## L12 Pd3Sn, substitutional Rh on the Sn site, 1/8 substitution
MACE-MPA-0 (machine-learned potential) results
substitution energy E_sub: 2.73 eV

## AsGa2In2N3 [R3m], (11-20) surface, thickness t = 8.9 Å
mBEEF results
remark: doubtful: it includes the strain energy of another functional's geometry
specific surface energy: 0.67 J/m2

## IrNi5Rh2 [I4/mmm], neutral Ir-site vacancy, 32-atom supercell, referenced to the pure elements
PBEsol results
formation enthalpy: 1.69 eV

## Ga2In3Sb5 [I-4m2], (100) surface, thickness t = 6.7 Å
MACE-MPA-0 (machine-learned potential) results
specific surface energy: 0.41 J/m2

## BiLaO6SrZr [R3]
SevenNet-l3i5 (machine-learned potential) results
Debye temperature ΘD from the average sound velocity: 310.2 K

## Ag3AlLa [I4mm], substitutional Sn on the Al site, 1/5 substitution
r²SCAN+SOC results
DOS within ~0.4 eV of EF: 0.601 states/eV per atom

## Ge3Si [Cm], neutral Si on the Ge site (site 5 of 12), 64-atom cell, Si-rich growth conditions
r2SCAN results
formation enthalpy: 0.04 eV

## S5Se5Sn3Zr2 [P3m1], substitutional Cl on the S site (site 3 of 5), 1/15 substitution
r²SCAN+D3(BJ) results
remark: doubtful: the moment doesn't fit the electron count, so bands are partly filled on this k-mesh
net spin magnetisation per cell: 0.624 Bohr magnetons
largest local spin magnetic moment μ_spin: 0.115 Bohr magnetons

## MnSbTi [Pnma]
PBEsol results
remark: without LO-TO splitting
highest optical phonon frequency at Γ: 284 cm⁻¹

## HfTiPdCu [P4mm]
r2SCAN results
remark: doubtful
mean Fermi speed: 3.928 10⁵ m/s

## Pt2AgZn2, (100) film, about 7 Å thick (on the ordered crystal's own axes), with Pd for the outermost Pt
r2SCAN results
DOS within ~0.2 eV of EF: 0.315 states/eV per atom

## Ag17Cu3 [P1], Li substituting for Ag (site 13 of 17), 1 in 34
r²SCAN+rVV10 results
remark: doubtful
DOS within ~0.4 eV of EF: 0.237 states/eV per atom

## Cd3Mg2Se2Te3 [Imm2], (010) surface, thickness t = 8.9 Å
HSE06 results
calculated Eg^dir: 2.370 eV

## Pd8SbZn2 [C2/m]
PBEsol results
E_f: -0.39 eV atom⁻¹

## Mo2S7Se3W3 [Cm]
rVV10 results
directional harmonic mean hole mass ⟨1/mh*⟩⁻¹: 0.758 m_e
modulus of rigidity (Hill average): 34.69 GPa
isotropic Young's modulus in the Voigt–Reuss–Hill (VRH) scheme: 86.12 GPa
Poisson's ratio νH in the Hill approximation: 0.241

## AlNZr3 [Cmcm], (110) surface, thickness t = 9.6 Å
BEEF-vdW results
DOS within ~0.2 eV of EF: 0.900 states/eV per atom

## Au3Al2 [Pnma], (100) surface, 11.9 Å film
r²SCAN+D4 results
specific surface energy: 1.53 J/m2

## TaIr [I41/amd], (110) surface, 9.6 Å film
r²SCAN+rVV10 results
DOS within ~0.2 eV of EF: 0.674 states/eV per atom

## O4SbV [P21/c]
HSE06 results
remark: not the ground state; doubtful: it includes the strain energy of another functional's geometry
E_f: -2.02 eV atom⁻¹

## Br2I4Rb2Tc [C2/m], (001) surface, thickness t = 18.9 Å
HSE06 results
remark: doubtful: a label or description may not fit the structure that was computed
work function Φ: 5.66 eV

## MoSiTi [Pnma], (001) surface, thickness t = 4.0 Å
HSE06 results
calculated band gap: 0.00 eV

## LuLi3Ag2 [C2/m]
HSE06 results
remark: doubtful: the cell and its end members may not have kept one structure
mixing energy relative to LuAg5 and LuLi5 in the C2/m structure: -100.5 meV atom⁻¹

## KTe2Zr [R3m], (11-20) surface, thickness t = 8.1 Å
r²SCAN+SOC results
remark: doubtful: it includes the strain energy of another functional's geometry
specific surface energy: 0.35 J/m2

## bcc vanadium
r2SCAN results
DOS within ~0.4 eV of EF: 1.611 states/eV per atom

## Fe3Hf2Mo [R-3m]
PBEsol results
remark: not the ground state
DOS within ~0.4 eV of EF: 1.063 states/eV per atom
near-EF spin polarization: -16.72 %
largest local spin magnetic moment μ_spin: 0.671 Bohr magnetons

## AsSc4Te4 [C2/m], (010) surface, thickness t = 6.0 Å
r²SCAN+SOC results
remark: doubtful: it includes the strain energy of another functional's geometry
specific surface energy: 0.84 J/m2

## Ag6CsRbTe4 [C2/m]
LDA results
remark: doubtful: it includes the strain energy of another functional's geometry
E_f: -0.20 eV atom⁻¹

## CuF6Pt [R-3], (10-10) surface, thickness t = 7.2 Å
HSE06 results
CBM depth below vacuum: 8.78 eV

## GaIn4N5 [R3m]
HSE06 results
calculated largest energy gap near the Fermi level: 0.790 eV
calculated E_LUMO − E_HOMO: 0.790 eV
measured: Ga0.2In0.8N (alloy, P63mc): band gap = 0.98 eV (film, 10 K, photoluminescence)

## IrAsTe [P21/c]
TM results
remark: doubtful: the gap is so narrow that the bands may be inverted
directional harmonic mean hole mass ⟨1/mh*⟩⁻¹: 0.295 m_e

## Ba3ClInSe4 [I4/mcm], neutral Ba-site vacancy (14-fold site), 36-atom supercell, referenced to the pure elements
r2SCAN results
formation enthalpy: 7.72 eV

## AgAl8CuW2 [P312], neutral Al-site vacancy (next to 1 Ag, 8 Al, 1 Cu and 2 W), 36-atom supercell, referenced to the pure elements
PBEsol results
formation enthalpy: 1.89 eV